DFT results

RbBe₂F₅ (No. 5) / r²SCAN+D3(BJ) / total (electronic + ionic) dielectric constant: 4.4
Mg₂GaPN₄ (No. 31) / PBEsol / total (electronic + ionic) dielectric constant: 9.2
CsRbPdH₄ (No. 119) / PBEsol / total (electronic + ionic) dielectric constant: 6.6
Li2B2Se3S (C2) / PBEsol / total (electronic + ionic) dielectric constant: 8.5
Ba2SnTiO6 (Fm-3m) / PBEsol / total (electronic + ionic) dielectric constant: 30.9
LuScB₂O₆ (No. 148) / r2SCAN / total (electronic + ionic) dielectric constant: 12.3
strontium yttrium oxide (No. 63) / PBEsol / total (electronic + ionic) dielectric constant: 19.1 [experiment: SrY2O4 (Pnma): static permittivity 15.4 (polycrystal, microwave measurement at 11 GHz)]
Li2SiTeSe2 (Cmc21) / PBEsol / total (electronic + ionic) dielectric constant: 8.1
ScInO₃ (No. 148) / PBEsol / total (electronic + ionic) dielectric constant: 13.5
B₆Sb (No. 166) / PBEsol / total (electronic + ionic) dielectric constant: 9.4
Na₂MgZrSe₄ (No. 10) / PBEsol (remark: doubtful) / total (electronic + ionic) dielectric constant: 48.7
ordered ZnSi₀.₂₅Ge₀.₇₅O₃ (No. 2) / PBEsol / total (electronic + ionic) dielectric constant: 40.5
Na3GaH6 (Fm-3m) / SG4 (remark: doubtful) / total (electronic + ionic) dielectric constant: 27.4
ordered AgAl₀.₅Ga₀.₅Te₂ (No. 82) / PBEsol (remark: doubtful) / total (electronic + ionic) dielectric constant: 12.8
NaF₃ (No. 166) / PBEsol / total (electronic + ionic) dielectric constant: 8.5
CdZn5Se4S2 (P31m) / PBEsol (remark: doubtful) / total (electronic + ionic) dielectric constant: 10.0